orthorhombic Ga₅Sb₂AsTe₃ [No. 25] (at the lattice parameters of Ga₅Sb₂AsSe₃) was studied in DFT-PBEsol, where its theoretical electronic band gap equals 0.0 eV.
Within r²SCAN+D3(BJ), monoclinic NbSBr₂ [No. 5] is found to have a theoretical electronic band gap of 1.0 eV.
USi3 [Pm-3m] (+1.5% biaxial strain in the (001) plane) was studied in DFT-r2SCAN, where its theoretical electronic band gap equals 0.0 eV. In the lab, unstrained USi3 (cubic, Pm-3m) shows a band gap of 0 eV (metallic, no gap).
orthorhombic In₂BiLaO₆ [No. 31] was studied in DFT-HSE06, where its theoretical electronic band gap equals 4.1 eV.
Within DFT-HSE06, cubic AgTa [No. 221] is found to have a theoretical electronic band gap of 0.0 eV.
MgSn4S5 [I4/m] was studied in DFT-r2SCAN, where its theoretical electronic band gap equals 1.1 eV.
Within DD-r²SCANH, monoclinic Ag₂CO₃ [No. 11] (-0.75% [100] uniaxial strain) is found to have a theoretical electronic band gap of 2.5 eV. In experiments on unstrained Ag2CO3 (monoclinic, P21/m), the band gap is 2.5 eV.
Within HSE06+D3, triclinic C₄H₈N₂O₂Se [No. 2] (uniaxial [010] strain of +3%, laterally clamped) is found to have a theoretical electronic band gap of 3.5 eV.
tetragonal Fe₃Ni₄Co [No. 139] was studied in DFT-PBEsol (remark: doubtful), where its theoretical electronic band gap equals 0.0 eV.
Within mBJ, cubic WBa₃O₆ [No. 225] is found to have a theoretical electronic band gap of 3.8 eV.
Within DFT-HSE06, rhombohedral Ag₃Na₃Sb₂ [No. 166] is found to have a theoretical electronic band gap of 0.8 eV.
cubic Ag [No. 223] was studied in rMS-RPBEl, where its theoretical electronic band gap equals 0.0 eV. Experimentally, Ag (Fm-3m) has a band gap of 0 eV (a metal, no gap).
orthorhombic Mn₄Sr₂Si₃Ge [No. 38] (pressurized to 6 GPa) was studied in DFT-r2SCAN, where its theoretical electronic band gap equals 0.0 eV.
Within r²SCAN+D3(BJ), triclinic C₇H₇BrN₂S [No. 2] (pressurized to 1 GPa) is found to have a theoretical electronic band gap of 3.5 eV.
Within GW (G0W0 from r²SCAN), CsLiZrF6 [P312] is found to have a theoretical electronic band gap of 10.7 eV.
Within TPSS, rhombohedral Al₆C₃N₂ [No. 166] (-1% [11̄00] uniaxial strain) is found to have a theoretical electronic band gap of 0.0 eV.